First-principles data

When C substituting for N (next to 3 In and 1 Sc) in ScInN2 (P3m1) (1 in 18) is calculated with PBE (remark: doubtful), the theoretical width of the largest electronic gap close to EF is 0.709 eV.
We ran PBEsol on Ga3BP4 (P-43m) and found that its incompressibility is 99 GPa.
We ran PBE on ordered Al0.75Ga0.25Sb (P-43m, cubic) and found that its incompressibility is 49 GPa.
When Ti2Mo2CN (I-4m2, tetragonal) is calculated with PBE, the average volume per atom is 13 Å^3/atom.
When the (11-20) AlIr surface (R-3m, rhombohedral) (8.4 Å thin film) is calculated with r2SCAN, the work function φ is 4.5 eV.
We ran r2SCAN on the neutral O interstitial (O_i) in Au3Ag (C2/m, monoclinic) (36-atom host supercell) and found that its D(E) averaged from about 0.4 eV below to about 0.4 eV above EF is 0.265 states/eV per atom.
When zinc-blende boron phosphide is calculated with r2SCAN, the average volume per atom is 12 Å^3/atom. When it is measured, the volume is 11.68 Å³/atom (diffraction).
When ordered Sn0.5Ge0.5O2 (P2_1/c, monoclinic) is calculated with MACE-MPA-0 (machine-learned potential), the E_form is -1.6 eV per atom.
When the (10-10) α-gallium(III) nitride surface (13.8 Å thin film) is calculated with r2SCAN, the ionization potential is 5.9 eV. When GaN (P63mc) is measured, the ionisation energy is 7.5 eV (p-type; sum of electron affinity and band gap).
We ran MACE-MPA-0 (machine-learned potential) on Mo incorporated on the W sublattice (Mo_W) in TiWAl6 (P4/mmm, tetragonal) (sublattice concentration 1/4) and found that its energy of substitution is -0.5 eV.
When CoAuPb4 (I422) is calculated with PBEsol, the D(E) averaged from about 0.2 eV below to about 0.2 eV above EF is 0.801 states/eV per atom.
When the (11-20) Ga3SbAs2 surface (P3m1, trigonal) (10.4 Å thin film) is calculated with PBE, the surface energy γ is 0.5 J/m2.
When the (010) TaVO5 surface (P2_1/m, monoclinic) (9.3 Å thin film) is calculated with MS2, the theoretical band gap Eg is 1.4 eV.
When Cd incorporated on the Au sublattice (Cd_Au) in A15 V3Au (sublattice concentration 1/8) is calculated with PBEsol (remark: doubtful), the net magnetic moment of the simulation cell (spin only) is 0.931 Bohr magnetons.
We ran PW91 on the (110) surface of TiNbGa2 (Pmmm) (9.1 Å film) and found that its D(E) averaged from about 0.2 eV below to about 0.2 eV above EF is 0.820 states/eV per atom.
We ran PBEsol on N incorporated on the O sublattice (N_O) (site 2 of 3) in RhIr3O8 (Cmmm, orthorhombic) (sublattice concentration 1/16) and found that its D(E) averaged from about 0.4 eV below to about 0.4 eV above EF is 0.458 states/eV per atom.